Calculated properties

r²SCAN+rVV10 run on Hf_Mo in free-standing monolayer 2H-MoTe2 (remark: such values missed their lab check) finished: (−1/−2) double acceptor level above the valence band = 1.11 eV, (−1/−2) double acceptor level below the conduction band = 0.06 eV, charge-state transition energy E(-1/-2) on the absolute vacuum scale = -3.96 eV
ωB97M-V//ωB97X-D3(BJ) run on gaseous HfF(NMe2)3, name: tris(dimethylamido)fluorohafnium (remark: the ion is at best metastable) finished: Hf 5d character of the excess-electron orbital in the relaxed anion = 44 %, Hf 6s character of the excess-electron orbital in the relaxed anion = 30 %, N 2p character of the excess-electron orbital in the relaxed anion = 5 %, weight of the relaxed anion's excess-electron orbital outside the span of the occupied free-atom shells = 14 %, rms radius of the added electron's orbital at the anion equilibrium geometry = 2.2 Å
r2SCAN run on Al at the Sc site in the (111)-oriented Al3Sc/TiN coincidence-lattice interface with N-terminated TiN, substituting on the most open Sc site, one antisite atom per 0.87 nm², matched at 1:4 surface cells, rotated by 0°, TiN strained by -3.4% and -3.4% (remark: not checked against measurements; an idealized interface, with no sites tried inside the TiN) finished: energy of the segregated solute minus that of the solute on a substitutional site in bulk Al3Sc = -0.45 eV
rev-vdW-DF2 run on CH3CH(CH2)OH on Co(0001) finished: net Bader charge of the adsorbate = -0.32 e, ΔΦ (after minus before adsorption) at one adsorbate per 0.85 nm² = -1.17 eV, harmonic ν_max of the adsorbate = 3595 cm^-1
PBEsol ΔSCF on HSE06 geometries run on SiO2/4H-SiC structure with polar interfaces, Si atom (bonded to 3 O at 1.61 to 1.64 Å and 1 C at 1.90 Å; 2.4 Å from the defect's centre; 1.2 Å into the amorphous SiO2 from the interface at the C face (000-1) of 4H-SiC) at interstitial C (charge -1; spin moment 1 μB; 1.8 Å into the amorphous SiO2 from the interface at the C face (000-1) of 4H-SiC) in a stack (remark: atoms' shifts narrowly missed their lab check; one small model of the interface; the frozen core made Si's shifts 12% too large in test molecules; includes this model's interface dipole) finished: initial-state Si 2p CLS vs. the mean line of the defect-free 4H-SiC interior = -0.16 eV, screening contribution to the Si 2p binding-energy shift, referenced to the average peak position inside the 4H-SiC without the defect = 0.81 eV
r2SCAN run on AuCu3-type YSn3 finished: lattice parameter a = 4.697 Å [lab value: a = 4.667 Å (experimental value quoted from Kawashima et al.)]
rev-vdW-DF2 run on atomic H on the Rh(111) surface, the most weakly bound atom of an adsorbed layer of 14.2 H atoms/nm² (8 per cell), with the others left on the surface, most stable site finished: lowest of the three vibrational frequencies of H (host atoms fixed) = 809 cm^-1, middle of the three vibrational frequencies of H (host atoms fixed) = 810 cm^-1, highest of three vibrational eigenfrequencies with only the H atom free to move = 1142 cm^-1
r²SCAN+rVV10 run on amorphous HfO2 surface with an OH density of 6.7 nm⁻², methoxo(methyl)bis(methylcyclopentadienyl)hafnium adsorbed on a full inhibitor layer of acetylacetone (enol) (bound by Hacac + OH* → C5H7O2* + H2O; 3.3 per nm²), surface cell area 1.19 nm² (remark: one patch of a glass that a learned potential made) finished: minimum interatomic distance between C of the adsorbed molecule and H of the inhibitor layer = 2.63 Å, Δz of the precursor's Hf from the undisturbed layer's top heavy atom, positive above it = 2.9 Å, q_Bader of the adsorbed molecule = 0.00 e